Calculated properties

With r2SCAN+D4, we obtain for barium titanium germanate in No. 35 a static dielectric constant of 19.9.

Calculations on orthorhombic barium bromide in No. 62 (on the r2SCAN+rVV10 structure) with G0W0 from r2SCAN, plus r2SCAN's shift by spin-orbit coupling yield a theoretical least direct gap of 6.61 eV.

With HLE17, we obtain for tetragonal PTO in No. 99 (on the r2SCAN structure) a theoretical band gap of 1.99 eV.

Calculations on Bi7O5F11 in No. 5 with r2SCAN+D3 yield a formation energy of -2.23 eV per atom.

With G0W0 from r2SCAN, plus r2SCAN's shift by spin-orbit coupling, we obtain for scheelite-type PbWO4 in I41/a (on the r2SCAN structure) a theoretical band gap of 4.84 eV. In experiments on it, the optical gap is 4.2 eV (room-temperature reflectance maximum).

With r2SCAN, we obtain for HoMnO3 in P63cm an elastic constant C33 of 346 GPa, an elastic constant C44 of 103 GPa and an elastic constant C66 of 59.4 GPa.

With rVV10, we obtain for bismuth oxyselenide in No. 139 a formation energy of -1.08 eV per atom. In experiments on it, the formation enthalpy is -437.7 kJ/mol, or -0.9072 eV/atom (298 K, temperature dependence of measured decomposition pressure).

With revTPSS, we obtain for barium manganite in No. 186 a theoretical least direct gap of 2.29 eV.

With r2SCAN+rVV10, we obtain for CASN in No. 9 a volume of 11.6 Å³ per atom.

With RPBE, we obtain for LiAl(PO4)(OH) in P-1 a volume of 9.6 Å³ per atom. In the lab, it shows a volume of 8.90 Å³/atom (diffraction).

With AM05, we obtain for tetragonal Heusler Rh2FeSn a lattice constant a of 4.074 Å and a lattice constant c of 7.002 Å. When it is measured, a = 4.15, c = 6.912 Å (tetragonally distorted Heusler, 293 K).

With r2SCAN+D4, we obtain for orthorhombic Ag8SiS6 (remark: it relaxed far from the starting structure) a lattice constant a of 15.000 Å, a lattice constant b of 7.398 Å and a lattice constant c of 10.493 Å. Experiment gives Ag8SiS6 (Pna21) a = 15.058, b = 7.436, c = 10.541 Å (298 K, powder XRD, on the paper's own axes).

With PBE+D3, we obtain for Ruddlesden-Popper strontium orthotitanate a static dielectric constant of 69.3. Experimentally, it has a static permittivity of 37.4 (Ruddlesden-Popper n=1, ceramic, 300 K, dielectric measurement).

Calculations on delta-CsPbI3 in Pnma (on the r2SCAN+rVV10 structure) with PBEsol-1/2 yield a theoretical band gap of 3.67 eV.

With PBE+D3, we obtain for Ti2CS in No. 194 a lattice constant a of 3.163 Å and a lattice constant c of 11.133 Å. Experimentally, it has a = 3.21, c = 11.22 Å (MAX phase).

With r2SCAN+D3, we obtain for cubic scandia a theoretical least direct gap of 4.45 eV. As measured, it has a band gap of 6.0 eV (cubic).